Calculated properties

DD-r2SCANH gives the magnesium aluminum selenide MgAl2Se4 in I-42m, No. 121 (+1.5% biaxial strain in the (001) plane) a theoretical band gap of 3.73 eV.
PET-OMAD-S (machine-learned potential) predicts that AlBaNbO6Sr in F-43m, No. 216 has a volume of 12.1 Å³ per atom.
HSE06 hybrid DFT gives Hf3Ag in P4/mmm (remark: doubtful) a mean Fermi velocity of 3.132 10⁵ m/s.
r2SCAN+SOC gives IrRhZnGa intermetallic in F-43m, No. 216 (-1.5% biaxial strain in the (110) plane) a volume of 13.2 Å³ per atom.
HISS+SOC predicts that the hafnium molybdenum sulfide HfMoS4 in Pm, No. 6 (remark: doubtful) has a theoretical smallest direct gap of 0.574 eV.
HSE06 hybrid DFT predicts that ZnGeO3 in P-1 has a volume of 14.0 Å³ per atom.
TPSS gives RuCo2Ga in Fm-3m a magnetic moment of 1.09 μB per atom.
r2SCAN meta-GGA predicts that the magnesium gallium phosphide MgGaP in P4/nmm, No. 129 has a volume of 19.3 Å³ per atom.
PET-MAD-S 1.6 (machine-learned potential) gives CdHg3Te4 in R3m (at 2 GPa) a volume of 33.8 Å³ per atom.
r2SCAN+D4 gives SiO2 (silicon(IV) oxide) in Ibam, No. 72 (-3.6% biaxial strain in the (010) plane) (remark: without LO-TO splitting) a highest zone-center phonon of 1258 cm⁻¹. In the lab, unstrained SiO2 (P42/mnm) shows a highest zone-centre phonon of 966.2 cm⁻¹ (Raman).
DFT-LDA gives gray elemental selenium (-2.25% biaxial strain in the (10-10) plane) a theoretical band gap of 1.13 eV. In experiments on unstrained Se (P3121), the band gap is 1.74 eV.
r2SCAN+SOC predicts that ordered ZnS0.25Se0.75 in P3m1, No. 156 (-0.5% biaxial strain in the (0001) plane) has a volume of 21.8 Å³ per atom.